Task: estimate the MS2 result for MgHg2S3 in Cc.
Answer: theoretical smallest direct gap 0.996 eV

Task: estimate the HSE06 hybrid DFT result for strontium orthovanadate in R-3m (ε_biax = -1.5% in the (0001) plane).
Answer: theoretical smallest direct gap 5.569 eV, energy relative to the unstrained cell 2.944 meV/atom and mean in-plane stress, positive in tension -2.105 GPa
Experiment gives unstrained Sr3V2O8 (rhombohedral, R-3m) an optical gap of 3.85 eV (fundamental absorption boundary, optical absorption).

Q: What does revPBE0 give for cesium lead bromide in Cmcm?
A: The theoretical smallest direct gap is 4.516 eV.

Q: What does HSE06 hybrid DFT give for KNaThCl6 in Cm?
A: The theoretical smallest direct gap is 6.651 eV and the hole mass (harmonic mean over directions) is 3.938 m_e.

Q: What does HSE06 hybrid DFT give for As3N5 in C2/c (at 5 GPa)?
A: The theoretical smallest direct gap is 3.791 eV and the hole mass (harmonic mean over directions) is 0.966 m_e.

Task: estimate the DFT (PBEsol) result for Pb2BiTaO6 in C2/m (-2% biaxial strain in the (100) plane).
Answer: theoretical smallest direct gap 2.063 eV

Task: estimate the DSH result for C9H5N in P-1 (at 0.5 GPa) (remark: doubtful: the k-mesh, or the interpolation on it, may be too coarse).
Answer: theoretical smallest direct gap 4.910 eV

Task: estimate the TPSSh result for CsKH2Cl4 in I422 (lattice fixed to that of CsKH2Br4).
Answer: theoretical smallest direct gap 6.113 eV

Task: estimate the DFT-LDA result for In2Al2PAs3 in Cmm2.
Answer: theoretical smallest direct gap 0.724 eV

Q: What does HSE06 hybrid DFT give for MgLu2HfO6 in R3?
A: The theoretical smallest direct gap is 6.370 eV and the median energy of the optical transitions is 11.20 eV.

Q: What does B1WC give for SnAs4Se7 in P-3m1 (+2.4% uniaxial strain along [11-20]) (remark: doubtful)?
A: The theoretical smallest direct gap is 0.743 eV.

Task: estimate the rSCAN result for orthorhombic BeSiN2 in Pna21 (+0.75% biaxial strain in the (001) plane).
Answer: theoretical smallest direct gap 6.000 eV

Task: estimate the r²SCAN+D3(BJ) result for beryllium chloride in Ibam (lattice fixed to that of BeBr2).
Answer: theoretical smallest direct gap 7.196 eV

Q: What does HSE06+D3(BJ) give for CuO2F in C222_1 (remark: doubtful)?
A: The theoretical smallest direct gap is 0.989 eV.

Task: estimate the SCAN+rVV10 result for C48H20Cl4 in P-1 (external pressure of 2 GPa).
Answer: theoretical smallest direct gap 2.181 eV

Task: estimate the r2SCAN meta-GGA result for wurtzite boron phosphide.
Answer: theoretical smallest direct gap 2.941 eV
Measurements on BP (F-43m) find a smallest direct gap of 4.25 eV (film, photo- and electroreflectance).